CuZn2AlTe4 (space group I-42m) by HSE06 => calculated widest gap near the Fermi level 2.149 eV, calculated gap between filled and empty levels 2.149 eV
orthorhombic MgGeN$_{2}$ (space group Pna2$_{1}$, no. 33) by HSE06 => calculated widest gap near the Fermi level 4.166 eV, calculated gap between filled and empty levels 4.166 eV; vs experiment: MgGeN2 (Pna21): band gap 4.28 eV (film, optical transmittance)
K$_{3}$SiTe$_{3}$ (space group C2/m, no. 12), arsenic on the silicon site (As$_{Si}$), 1/4 substitution by r²SCAN+D4 => calculated widest gap near the Fermi level 0.816 eV, calculated gap between filled and empty levels 0.000 eV
Ca$_{2}$MgO$_{3}$ (space group P-3m1, no. 164), copper on the magnesium site (Cu$_{Mg}$), 1/4 substitution by DD-RSH-CAM (remark: doubtful) => calculated widest gap near the Fermi level 7.163 eV
cubic BaSnO3 (space group Pm-3m), Se substituting for Sn, 1 in 8 by r2SCAN => calculated widest gap near the Fermi level 2.471 eV, calculated gap between filled and empty levels 2.471 eV; vs experiment: undoped BaSnO3 (perovskite, Pm-3m): band gap 3.1 eV
Sr$_{3}$VN$_{3}$ (space group Cmcm, no. 63), neutral vacancy on the strontium sublattice (v$_{Sr}$) (site 2 of 2), supercell of 28 atoms by GW (G0W0 from r²SCAN) (remark: doubtful) => calculated widest gap near the Fermi level 0.915 eV, calculated gap between filled and empty levels 0.915 eV
ordered Si$_{0.5}$Ge$_{0.375}$Sn$_{0.125}$ (space group Amm2, no. 38) by PBE0 => calculated widest gap near the Fermi level 0.974 eV, calculated gap between filled and empty levels 0.974 eV
InGa$_{2}$PAs$_{2}$ (space group P3m1, no. 156) by HSE06 => calculated widest gap near the Fermi level 0.725 eV, calculated gap between filled and empty levels 0.725 eV
H$_{3}$Sn$_{2}$PCO$_{3}$Cl$_{2}$ (space group P-1, no. 2), arsenic on the carbon site (As$_{C}$), 1/4 substitution by HSE06 => calculated widest gap near the Fermi level 1.689 eV, calculated gap between filled and empty levels 1.189 eV, net spin moment of the cell 1 μB, largest spin moment on one atom 0.164 μB
ScAuO$_{3}$ (space group Cmmm, no. 65) by GW (G0W0 from r²SCAN) => calculated widest gap near the Fermi level 2.367 eV, calculated gap between filled and empty levels 2.367 eV
Ga$_{6}$P$_{2}$As$_{3}$Sb (space group Pmm2, no. 25) by HSE06 => calculated widest gap near the Fermi level 1.153 eV, calculated gap between filled and empty levels 1.153 eV
LiH$_{3}$NI (space group P2$_{1}$, no. 4), silver on the lithium site (Ag$_{Li}$), 1/12 substitution by rVV10 => calculated widest gap near the Fermi level 3.300 eV, calculated gap between filled and empty levels 3.300 eV
SrSi2-type BaSi$_{2}$, nickel on the silicon site (Ni$_{Si}$), 1/16 substitution by HSE06 => calculated widest gap near the Fermi level 0.239 eV; vs experiment: undoped BaSi2 (Pnma): band gap 1.3 eV
Zn$_{25}$Fe$_{2}$Se$_{27}$ (space group I-4m2, no. 119), intermediate pair by HSE06 => calculated widest gap near the Fermi level 2.384 eV, calculated gap between filled and empty levels 2.384 eV, net spin moment of the cell 8 μB, largest spin moment on one atom 3.534 μB
ordered Ga$_{0.125}$Al$_{0.875}$N (space group Fmm2, no. 42), neutral antisite gallium on the aluminum sublattice (Ga$_{Al}$) (site 3 of 4), supercell of 64 atoms by GAM => calculated widest gap near the Fermi level 3.231 eV, calculated gap between filled and empty levels 3.231 eV
ordered Sc$_{0.5}$Al$_{0.5}$N (space group R3m, no. 160), neutral vacancy on the nitrogen sublattice (V$_{N}$) (next to 3 Al and 1 Sc), supercell of 32 atoms by PBEsol => calculated widest gap near the Fermi level 0.994 eV, calculated gap between filled and empty levels 0.000 eV